We ran PBE on intermetallic Mn₂Ni₃Pt₃ (R3̄m, no. 166) and found that its magnetic moment per atom is 1.21 μ_B/atom.
When (SCl₂)(SCl₃)₂(SO₄) (C2, no. 5) is calculated with PBE+D3, the magnetic moment per atom is 0.00 μ_B/atom.
When lithium europium sulfide (LiEuS₂) (R3̄m, no. 166) is calculated with r2SCAN, the magnetic moment per atom is 1.50 μ_B/atom.
We ran HSEsol on lithium silver iodide (Li₄AgI₅) (I4̄, no. 82) and found that its magnetic moment per atom is 0.00 μ_B/atom.
We ran r²SCAN+rVV10 on Ba5(Se3)(HF2)2F6 (P1) and found that its magnetic moment per atom is 0.00 μ_B/atom.
When Ta3Ni3BP2 (P-62m) is calculated with r2SCAN, the magnetic moment per atom is 0.00 μ_B/atom.
When KAsTeO₆ (Imma, no. 74) is calculated with r²SCAN+rVV10, the magnetic moment per atom is 0.00 μ_B/atom.
We ran PBE on AgBrCl₈ (Pccm, no. 49) and found that its magnetic moment per atom is 0.00 μ_B/atom.
When thallium barium oxide (Tl₂Ba₂O₅) (Ima2, no. 46) is calculated with r2SCAN, the magnetic moment per atom is 0.00 μ_B/atom.
We ran r²SCAN+U on cesium lead nickel fluoride (Cs₂PbNiF₆) (Fm3̄m, no. 225) and found that its magnetic moment per atom is 0.00 μ_B/atom.
When NbOF3 (P-421m) is calculated with r²SCAN+rVV10, the magnetic moment per atom is 0.00 μ_B/atom.
We ran r²SCAN+U on V3O7 (P1) and found that its magnetic moment per atom is 0.00 μ_B/atom.
When lithium hexafluorophosphate (P312, no. 149) is calculated with r2SCAN, the magnetic moment per atom is 0.00 μ_B/atom.
We ran r2SCAN on CuCr₂TeS₂Cl (P4₁, no. 76) and found that its magnetic moment per atom is 0.86 μ_B/atom.
When Mg₂NI (Pna2₁, no. 33) is calculated with r2SCAN, the magnetic moment per atom is 0.00 μ_B/atom.
When europium copper arsenide (EuCuAs) (I4₁md, no. 109) is calculated with PBE, the magnetic moment per atom is 2.33 μ_B/atom. Experimentally, EuCuAs (hexagonal Ni2In-type, P63/mmc) has a saturation moment per atom of 2.333 μB (single crystal, in a saturating field, 2 K, vibrating sample magnetometry).
When calcium vanadium nitride (Ca₂VN₃) (C2/c, no. 15) is calculated with r2SCAN, the magnetic moment per atom is 0.00 μ_B/atom.
We ran r²SCAN+rVV10 on sodium palladium bromide (Na₂PdBr₆) (P3̄1m, no. 162) and found that its magnetic moment per atom is 0.00 μ_B/atom.
When copper thiochromite (Pnnm, no. 58) is calculated with PBE, the magnetic moment per atom is 0.00 μ_B/atom. In experiments on CuCr2S4 (spinel, Fd-3m), the saturation moment per atom is 0.714 μB (approximate value).
When K2MgMnF6 (P4/mmm) is calculated with r²SCAN+U, the magnetic moment per atom is 0.00 μ_B/atom.
When nickel technetium chloride (NiTcCl₆) (Fm3̄m, no. 225) is calculated with r²SCAN+rVV10, the magnetic moment per atom is 0.62 μ_B/atom.
When Ca2HfO4 (Pbam) is calculated with r²SCAN+U, the magnetic moment per atom is 0.00 μ_B/atom.
When rubidium ferrite (I4̄, no. 82) is calculated with r²SCAN+U, the magnetic moment per atom is 0.00 μ_B/atom.
When spinel Y₂CdSe₄ (Fd3̄m, no. 227) is calculated with r²SCAN+rVV10, the magnetic moment per atom is 0.00 μ_B/atom.